Simulation summary

1. willemite-II Si3N4 in I-43d: DFT-LDA volume 9.4 Å³/atom; vs expt.: Si3N4 (P63/m): volume 10.39 Å³/atom (150 K, diffraction)
2. rock-salt ScSb in Fm-3m, +1% uniaxial strain along [001]: SevenNet-0 (machine-learned potential) volume 26.0 Å³/atom; vs expt.: unstrained ScSb (Fm-3m): volume 25.05 Å³/atom (diffraction)
3. CsCl-type CsI in No. 221, at a pressure of 2 GPa: CHGNet 0.3.0 (machine-learned potential) volume 44.2 Å³/atom; vs expt.: CsI (Pm-3m) at ambient pressure: volume 47.62 Å³/atom (diffraction)
4. Sb in No. 221: LAK volume 31.5 Å³/atom; vs expt.: volume 31.55 Å³/atom (diffraction)
5. ZnLi4GeO4 in No. 12: DFT (PBEsol) volume 10.1 Å³/atom
6. InGa7Se8 in P3m1, -1.5% biaxial strain in the (0001) plane: PBE+D3(BJ) volume 24.5 Å³/atom
7. Ga6InAlAs8 in No. 121: DFT-LDA volume 22.8 Å³/atom
8. NbZrCN in No. 25: DFT (PBE) volume 12.1 Å³/atom
9. AlGaNP in No. 156: PET-OMAD-S (machine-learned potential) volume 15.4 Å³/atom
10. TiHfSr2O6 in No. 38, initial space group Amm2: SevenNet-0 (machine-learned potential) volume 13.5 Å³/atom
11. Sb2Sc2Se3Te3 in Pm: DFT-LDA volume 25.1 Å³/atom
12. BaSnZr2O6 in Pmm2, +1% biaxial strain in the (001) plane: r2SCAN meta-GGA volume 14.9 Å³/atom
13. In2B2P3Sb in No. 35: DFT (PBE) volume 20.2 Å³/atom
14. orthorhombic SnSrO3 in No. 62: rigid-ion Morse (force field) volume 13.4 Å³/atom; vs expt.: volume 13.07 Å³/atom (diffraction)
15. Mn4Bi2O9 in No. 55: PBE+U volume 14.2 Å³/atom
16. Sn2Au2CuAg in No. 71, +1.5% uniaxial deformation along [001]: PET-OMat-S (machine-learned potential) volume 19.9 Å³/atom